DFT results

crystal; symmetry; system; functional; remark; result; measured
zirconium titanate; P-4m2, #115; at 6 GPa; GGA-PBEsol; -; computed smallest direct gap 2.413 eV; ZrTiO4 (alloy, Pbcn) at ambient pressure: band gap = 3.65 eV (diffuse reflectance at room temperature)
Rb2CsScF6; I4/m, #87; -; LDA; doubtful; hole mass (harmonic mean over directions) 2.664 m_e; -
tungsten ditelluride; -; 2D form, -1.6% uniaxial strain in its plane, at right angles to a shortest lattice vector; r²SCAN; -; electron affinity 3.41 eV; -
In2Ga2SSe3; P3m1, #156; -2% uniaxial strain along [11-20]; HSE; -; computed smallest direct gap 1.375 eV; -
WMo3O12; -; sheet, +0.5% uniaxial strain in its plane, at right angles to a shortest lattice vector; PET-OMat-S (machine-learned potential); -; "energy relative to the unstrained cell 0.253 meV/atom; uniaxial stress, positive in tension 0.913 N/m"; -
Ir2Pt2GeSi3; Pm, #6; -; GGA-PBE; -; formation energy -0.66 eV per atom; -
BaPbZr2O6; Pmm2; -1.5% biaxial strain in the (001) plane; rSCAN; doubtful; hole mass (harmonic mean over directions) 1.918 m_e; -
Ni4SiGeO8; F-43m; -1.5% biaxial strain in the (001) plane; GGA-PBE; doubtful; electron effective mass 0.85 electron masses; -
HfTaSi2; Pmmm; -; r²SCAN; -; "density of states within about 0.2 eV of the Fermi level 0.460 states/eV per atom; mean Fermi velocity 6.293 10⁵ m/s"; -
PbVO2S; P4/mmm, #123; at 6 GPa; GGA-PBE; -; "density of states within about 0.2 eV of the Fermi level 0.343 states/eV per atom; spin polarisation near the Fermi level 66.04 %; largest spin moment on one atom 0.996 μB"; -
SrPd2As2; I4/mmm, #139; at 8 GPa; LDA; -; change in volume -6.495 %; -
Co2Pd3Si10; I4/mmm, #139; -; MACE-MPA-0 (machine-learned potential); -; volume 14.9 Å³ per atom; -
HfSnSe4; P-3m1; +1.6% biaxial strain in the (0001) plane, other dimensions held; PBE+D3(BJ); -; computed band gap 0.30 eV; -
In3Ga2AlAs6; P-4m2; -; GGA-PBEsol; -; lowest optical phonon at the zone centre (negative if imaginary) 42.53 cm⁻¹; -
Al4P3As; I-42m, #121; -; rSCAN; -; formation energy -0.74 eV per atom; -
Ba3Al2Si2; Immm, #71; +0.5% biaxial strain in the (001) plane; GGA-PBEsol; -; "density of states within about 0.2 eV of the Fermi level 0.517 states/eV per atom; energy relative to the unstrained cell 0.286 meV/atom; mean in-plane stress, positive in tension 0.375 GPa"; -
MnCo4O5; P3m1; -; r²SCAN; -; magnetic moment 0.20 μB per atom; -
Ba3ZrTi2O9; Cmm2, #35; at 2.5 GPa; GGA-PBEsol; -; "longest distance from Ba to its first shell of neighbours 2.955 Å; change in volume -1.679 %"; -
Pb2Zn2SeSTe2; P3m1, #156; -; GGA-PBE; -; volume 34.1 Å³ per atom; -
WNbS3Se; -; sheet, +1.5% uniaxial strain in its plane, at right angles to a shortest lattice vector, other dimensions held; r²SCAN; -; computed band gap 0.00 eV; -
HfTiCl8; P2, #3; -; PBE+D3(BJ); -; formation energy -1.80 eV per atom; -
WReS3Se; P3m1, #156; -; GGA-PBE; -; "density of states within about 0.2 eV of the Fermi level 0.592 states/eV per atom; largest spin moment on one atom 0.003 μB; spin polarisation near the Fermi level 16.62 %"; -
MoTiC2; R-3m, #166; -; LAK; -; volume 10.4 Å³ per atom; -
Ni3Sn2Bi2; Cm, #8; at 9 GPa; GGA-PBEsol; -; "longest distance from Bi to its first shell of neighbours 2.733 Å; change in volume -7.145 %"; -
sodium carbonate; C2/m, #12; +1% biaxial strain in the (010) plane; GGA-PBE; -; "longest distance from C to its first shell of neighbours 1.303 Å; strain normal to the (010) plane -0.525 %"; -
In3GaP4; Cm; -; GGA-PBE; without LO-TO splitting; highest zone-center phonon 327 cm⁻¹; -
FeCo2Cu; P4/mmm, #123; -; LDA; -; magnetic moment 1.38 μB per atom; -
Co4B3; C2/c; -; SevenNet-0 (machine-learned potential); -; formation energy -0.34 eV per atom; -
AgLaW2Se8; I-4, #82; -; HSE06@PBE; doubtful: the step to a band edge, which was taken from another method's bands, may not hold here; computed smallest direct gap 0.880 eV; -
barium iron niobate; P4/mmm, #123; -; HSE03; not the ground state; magnetic moment 0.50 μB per atom; -
anti-Ruddlesden-Popper Ca4P2O; -; +2.25% biaxial strain in the (110) plane; LDA; -; lowest optical phonon at the zone centre (negative if imaginary) 87.79 cm⁻¹; -
GeSiO4; Ima2; -; MACE-MPA-0 (machine-learned potential); -; volume 21.0 Å³ per atom; -